| compound | symmetry | system | method | remark | result | observed |
|---|---|---|---|---|---|---|
| LiHoPd6O8 | Pm-3 | (100) surface | r2SCAN+rVV10 | - | work function 4.65 eV | - |
| Gd₃Pd₄Zn₄ | Immm, No. 71 | - | DFT (r2SCAN) | - | density 9.19 g/cm³; energy above competing phases 22 meV/atom; cohesive energy 3.81 eV/atom; states at Fermi level 0.43 per eV per atom | - |
| Ni₆GaSi | P4/mmm, No. 123 | - | DFT (r2SCAN) | - | volume 10.7 Å³/atom | - |
| Co₄Al | I4/m, No. 87 | - | DFT (r2SCAN) | - | density 7.69 g/cm³; energy above competing phases 91 meV/atom; cohesive energy 4.62 eV/atom; states at Fermi level 0.63 per eV per atom | - |
| Er2O2S | P-3m1 | - | hybrid DFT (HSE06) | 4f levels left out | computed band gap 4.13 eV | - |
| spinel zinc rhodium oxide | - | - | r2SCAN+rVV10 | - | volume 10.9 Å³/atom | volume 11.12 Å³/atom (diffraction) |
| CrB-type ScGa | - | (111) facet | DFT (r2SCAN) | - | work function 4.08 eV | - |
| xenotime-type scandium phosphate | - | - | AFQMC on cohesion (against r2SCAN) | - | correction by AFQMC to the cohesive energy -0.01 eV per atom | - |
| Sb₄Te₃ | R3̄m, No. 166 | - | r2SCAN+rVV10 | - | volume 32.2 Å³/atom | volume 31.50 Å³/atom (293 K, diffraction) |
| Ti₂PdC | P6₃/mmc, No. 194 | (0001) facet | DFT (r2SCAN) | - | surface energy 1.76 J/m2 | - |
| CaGa2GeN4 | I-42m | (102) surface | DFT (r2SCAN) | - | ionization energy 4.62 eV | - |
| Sr₂NiIrO₆ | I4/m, No. 87 | - | PBEsol+DMFT at 600 K, paramagnetic | - | largest instantaneous local moment along one axis by DMFT 1.83 μB; paramagnet's largest lasting local moment along one axis by DMFT 1.75 μB; paramagnet's gap by DMFT 0.0 eV | - |